compound; space group; case; measured; functional; remark; result
BiYBa2O6; P4/mmm; ordered, space group P4/mmm, 33% unlike pairs; -; SevenNet-0 (machine-learned potential); -; relative energy E_rel (reference: Fm-3m ordering) 77.53 meV/atom
Co6AlTa; P-6m2; -; -; DFT-r2SCAN; -; "electronic density of states near the Fermi level (within about 0.2 eV) 1.038 states/eV per atom; spin polarization P close to the Fermi level -69.75 %; maximum spin magnetic moment on a single atom 1.340 μB"
Nb2MnP; I-4; -; -; DFT-PBE; -; atomic volume 15 A^3/atom
ordered In0.5Ga0.25Al0.25P; I-4; biaxial ε∥ = -1%, (100) plane; -; GFN1-xTB (tight binding); -; "strain-induced change in total energy 1.442 meV/atom; average in-plane stress (tensile positive) -0.974 GPa"
AlCl3; C2/m; +1% uniaxial deformation along [010]; -; PBE+D3(BJ); -; static εr 6
ordered KTa0.5Nb0.5O3; P4/mmm; under +5.4% shear between [001] and [100]; -; PET-OMAD-S (machine-learned potential); -; "strain-induced change in total energy 10.55 meV/atom; τ 4.981 GPa"
α-cristobalite SiO2; P4_12_12; -1% uniaxial deformation along [001]; unstrained SiO2 (P42/mnm): optical gap = 8.75 eV (single crystal, 290 K, optical absorption threshold); HSE06@PBE; -; calculated minimum direct band gap 7.333 eV
CuPt-ordered InGaAs2; R3m; +1% biaxial strain in the (0001) plane; -; MACE-MPA-0 (machine-learned potential); -; lowest q = 0 optical phonon frequency ν_opt (minus sign if imaginary) 50.14 cm^-1
3R-RhCuO2; -; under +0.75% shear between [0001] and [1-100]; -; DFT-PBEsol; doubtful; "mean electronic dielectric constant ε∞ 12.01; polarization-averaged long-wavelength refractive index 3.465"
Ti2GeO2; -; 2D sheet, with the lattice vectors of Ta2GeO2; -; DFT-PBEsol; -; "mean distance to the closest neighbouring atom 1.972 angstrom; vertical height h between the lowest and highest atoms 6.413 angstrom; mean bond length between the Ti site and its 2 nearest neighbours 1.791 angstrom"
BiRuO3; R3c; -; -; DFT-PBEsol; -; "single-crystal elastic constant C33 217.9 GPa; single-crystal elastic constant C44 87.68 GPa; ν (Hill average) 0.349; polycrystalline longitudinal elastic wave velocity vl 5.179 km s⁻¹; shear sound speed (polycrystalline) 2.491 km s⁻¹; θD from the mean sound velocity 366.4 K"
AlAs; Pa-3; -; AlAs (F-43m): longitudinal speed of sound = 5.7 km/s (approximate, derived from GaAs/AlAs superlattice line frequencies with elastic model, along growth axis, Raman folded acoustic phonons), Debye temperature = 416 K (single crystal); DFT-PBEsol; -; "polycrystalline longitudinal elastic wave velocity vl 5.623 km s⁻¹; shear sound speed (polycrystalline) 3.235 km s⁻¹; θD from the mean sound velocity 388.4 K"
NiCdSe2; R3m; biaxial ε∥ = +0.8%, (0001) plane; -; DFT-PBE; -; "electronic density of states near the Fermi level (within about 0.2 eV) 0.749 states/eV per atom; average Fermi velocity 3.159 10⁵ m/s; spin polarization P close to the Fermi level -26.21 %; maximum spin magnetic moment on a single atom 0.728 μB; strain-induced change in total energy 0.451 meV/atom; average in-plane stress (tensile positive) 0.626 GPa"
CdPTe3; C2/m; -2.25% uniaxial deformation along [100]; -; PBE+D3(BJ); -; atomic volume 30 A^3/atom
Ni2PdFe; P4/mmm; -; -; DFT (LDA); -; magnetization M 1.1 μB per atom
AlGa2ScO6; R3; -; -; DFT-PBE; doubtful; direction-averaged hole mass mh (harmonic mean) 2.104 mₑ
HfCuN2; P3m1; -1.5% uniaxial deformation along [0001]; -; DFT (LDA); -; "electronic density of states near the Fermi level (within about 0.2 eV) 0.823 states/eV per atom; average Fermi velocity 2.665 10⁵ m/s; strain-induced change in total energy 2.823 meV/atom"
CdZn3S3Se; R3m; -; -; DFT-PBEsol; -; average electron effective mass 0.14 mₑ
Al2GaP3; I-4m2; -; -; DFT-PBEsol; -; relative energy E_rel (reference: C222 ordering) -0.580 meV/atom
GaReBe4; F-43m; +1% uniaxial deformation along [111]; -; DFT-PBEsol; -; "electronic density of states near the Fermi level (within about 0.2 eV) 0.532 states/eV per atom; longitudinal stress in uniaxial tension (+) or compression (−) 0.690 GPa"
CoB; Pnma; at 20 GPa; CoB (Pnma) at ambient pressure: melting point = 1733 K; DFT-r2SCAN; -; melting temperature Tm 2281 K
GaS; -; sheet; -; PBE+D3(BJ); -; electron affinity 3.7 eV
V2BiYO8; I-4m2; biaxial ε∥ = +3%, (110) plane; unstrained Bi0.5Y0.5VO4 (alloy, I41/amd): band gap = 2.7 eV (diffuse reflectance onset); GW (G0W0 from PBEsol); -; calculated minimum direct band gap 4.654 eV
ordered W0.5Mo0.5N; P3m1; biaxial ε∥ = +2%, (0001) plane; -; DFT-PBEsol; -; atomic volume 10 A^3/atom